DFT results

crystal, space group, system, experiment, theory, remark, result
LaYAl₂, "Amm2, #38", -, -, PET-OMat-S (machine-learned potential), -, modulus of rigidity (Hill average) 28.50 GPa; Young's modulus E in the Hill approximation 71.72 GPa; relative energy vs. the P4/mmm polymorph 21.84 meV/atom; Voigt-Reuss-Hill Poisson ratio ν_VRH 0.258; longitudinal wave speed cL in a polycrystal 4.468 km s⁻¹; polycrystalline transverse sound velocity 2.551 km s⁻¹
Ca2RuCuO6, R3, -, -, PBEsol, -, cell volume per atom 11.2 Å^3/atom
palmierite-type strontium orthovanadate, -, uniaxial [11̄00] strain of +0.75%, unstrained Sr3V2O8 (R-3m): volume 14.10 Å³/atom (diffraction), r²SCAN, -, cell volume per atom 14.2 Å^3/atom
PuIn₃, "Pm3̄m, #221", -, -, MACE-MPA-0 (machine-learned potential), not the ground state, cell volume per atom 25.4 Å^3/atom
Ga₄B₃As₇, "R3m, #160", "biaxial ε∥ = +1%, (0001) plane", -, HSE06, -, calculated minimum vertical band gap 0.959 eV; elastic strain energy 2.359 meV/atom; ⟨σ∥⟩ (tension positive) 1.988 GPa
GdAgGe, "P6₃/mmc, #194", lattice fixed to that of GdCuGe, -, PBEsol, -, net spin moment 2.35 μB/atom
PdSnS4, P2/m, -, -, RPA@r2SCAN, doubtful: it includes the strain energy of another functional's geometry, ΔEf -0.45 eV/atom
BaSrCaPbSe4, P1, -, -, HSE06, -, calculated VBM–CBM gap 2.82 eV
MoPt, Pmma, -, -, MS0, -, cell volume per atom 14.8 Å^3/atom
FeCo₈, "I4/mmm, #139", uniaxial [100] strain of -1.6%, -, MEAM (force field), -, cell volume per atom 11.1 Å^3/atom
CoTi₂Si₂, "C2/m, #12", -, -, LDA, -, density of states within about 0.2 eV of the Fermi energy 0.780 states/eV per atom
Hg2GeTe4, I-4, -1% biaxial strain in the (100) plane, -, MACE-MPA-0 (machine-learned potential), -, elastic strain energy 0.625 meV/atom; ⟨σ∥⟩ (tension positive) -0.287 GPa